Simulation summary

G0W0@r²SCAN, before the exciton predicts that AlAs has a theoretical QP gap E_g (G₀W₀, no e–h interaction) of 2.44 eV.

DFT (r2SCAN) predicts that ZrCrMn (space group Pm, No. 6) has a shear modulus of 66 GPa and a tensile modulus of 158 GPa.

hybrid DFT (HSE06) gives LiSrMgGaS4 (space group I-4, No. 82) a theoretical smallest direct band-gap energy E_g,dir of 4.35 eV.

HSE06 with spin-orbit coupling gives CaAl2Ge2 (space group P-3m1, No. 164) a HSE06 separation of the Weyl nodes closest to the Fermi level of 0.00 Å⁻¹ and a log10 of the conduction electron concentration in cm⁻³ at 300 K (HSE06) of 19.7.

DFT (r2SCAN) gives the (0001) surface of hcp Dy (space group P63/mmc) a work function Φ of 3.57 eV. When Dy (P63/mmc) is measured, the work function is 3.1 eV.

r²SCAN+rVV10 gives the (0001) surface plane of SrZn2As2 (space group P-3m1, No. 164) (against: InP) a depth of the valence band maximum below the vacuum level in semilocal DFT of 4.63 eV and an electron affinity (semilocal DFT) of 3.89 eV.

DFT (r2SCAN) gives KRh2As2 (space group I4/mmm) a shear modulus of 32 GPa and a tensile modulus of 80 GPa.

an optimally tuned hybrid with spin-orbit coupling gives B-type Y2O3 a theoretical band gap of 6.40 eV. Experimentally, Y2O3 (cubic, Ia-3) has a band gap of 5.6 eV.

DFT (r2SCAN) gives the (10-10) surface plane of Hf3SnN2 (space group P63/mmc, No. 194) a N adsorption energy (r2SCAN) of -1.25 eV.

hybrid DFT (HSE06) gives Bi7O5F11 (space group C2, No. 5) a theoretical smallest direct band-gap energy E_g,dir of 5.31 eV. In the lab, it shows a band gap of 4.05 eV (UV-vis diffuse reflectance).

DFT (r2SCAN) predicts that the (010) surface plane of InIrO4 (space group P2/c, No. 13) has an E_surf of 1.23 J m⁻².

DFT (r2SCAN) gives Hf2Zr2C3 (space group C2/c, No. 15) a formation energy from the elements of -0.97 eV/atom.

r²SCAN+rVV10 gives Ba2CdTe3 (space group Pnma, No. 62) a bulk modulus K of 33 GPa.

hybrid DFT (HSE06) predicts that Bi2Si2O7 (space group C2/m, No. 12) has a theoretical smallest direct band-gap energy E_g,dir of 3.53 eV and a theoretical band gap including spin-orbit coupling of 2.98 eV.

G0W0 with spin-orbit coupling predicts that YSb3Te6 (space group P21/m, No. 11) has a theoretical band gap of 0.63 eV.

DFT (r2SCAN) gives TbPt2Al (space group Pnma, No. 62) (remark: 4f moments left out) a total magnetic moment per atom of 0.00 μB/atom.

the study of a defect in HSE06 (with r²SCAN's lattice and size correction) gives Mn on Ge's site in CaGeO3 wollastonite (space group P-1) a depth of the defect donor level from the conduction band edge (HSE06 hybrid functional) of 3.37 eV, a HSE06 defect acceptor level above the VBM of 3.16 eV and a min(E_T − E_V, E_C − E_T) for the deepest defect level in HSE06 of 2.33 eV.

r²SCAN+rVV10 predicts that CsNa3Au (space group R-3m, No. 166) has a formation energy from the elements of -0.08 eV/atom.

the study of doping limits (r²SCAN+rVV10, against HSE06's band edges) predicts that Ag2InAlSe4 (space group I-4, No. 82) has an E_pin(p-type) − E_VBM of 0.10 eV and an E_C − E_F at the n-type doping limit of 0.339 eV.

G0W0@r²SCAN gives Bi3O2Se3 (space group I4/mmm, No. 139) (start: r²SCAN) a minimum direct G0W0 band gap (r2SCAN starting point) of 1.04 eV and a lowest direct bandgap relative to the fundamental bandgap (one-shot GW from r2SCAN) of 0.01 eV.

r²SCAN+rVV10 gives Mg5Rh3 (space group P4/mmm, No. 123) a cell volume per atom of 16.1 Å³ per atom.

r²SCAN+U predicts that La15Cu16SnO48 (space group P1, No. 1) has a cell volume per atom of 11.6 Å³ per atom.

DFT (r2SCAN) gives Y2Cu3Si (space group Pmm2, No. 25) a cell volume per atom of 18.4 Å³ per atom.

DFT (r2SCAN) gives MgMo2O4 (space group Fd-3m) a calculated density of 5.73 g cm⁻³, a decomposition energy ΔE_d (compound minus competing phases) of 185 meV atom⁻¹ and a cohesive energy of 5.55 eV/atom.

DFT (r2SCAN) predicts that Ruddlesden-Popper Ba2RuO4 (metal: Li) has a reductive stability limit versus lithium metal of 2.03 V and a theoretical Li capacity of the first reduction plateau of 41 mAh/g.

hybrid DFT (HSE06) gives Sr3Y(BO3)3 (space group R-3, No. 148) a theoretical band gap of 6.44 eV.

DFT (r2SCAN) gives interstitial F in NiPtSi2 (space group P21/m) a F binding energy (one added atom) of 0.51 eV, a relaxation volume of one F interstitial of 15.3 Å^3 and a net spin moment change of the simulation cell after inserting one fluorine atom of 0.00 μ_B.

r²SCAN+rVV10 predicts that PdVTe5 (space group Cmcm) (no spin) has a calculated density of 7.06 g cm⁻³, a cohesive energy of 3.42 eV/atom and a Fermi-level density of states of 0.261 per eV per atom.

DFT (r2SCAN) predicts that the (10-10) surface plane of Dy2Fe14Al3 (space group R-3m, No. 166) has a work function Φ of 3.93 eV.

derived from HSE06, and from the study of self-trapping (r²SCAN, with the carrier's self-interaction removed) predicts that K2ZnO2 (space group Ibam, No. 72) has a theoretical band gap minus the self-trapped hole level depth of 2.52 eV.

DFT (r2SCAN) gives LaRe2Si2 (space group Imma, No. 74) a shear modulus of 103 GPa and a tensile modulus of 252 GPa.

r²SCAN+rVV10 predicts that SrZr(PO4)2 (space group P-1, No. 2) has a bulk modulus K of 75 GPa.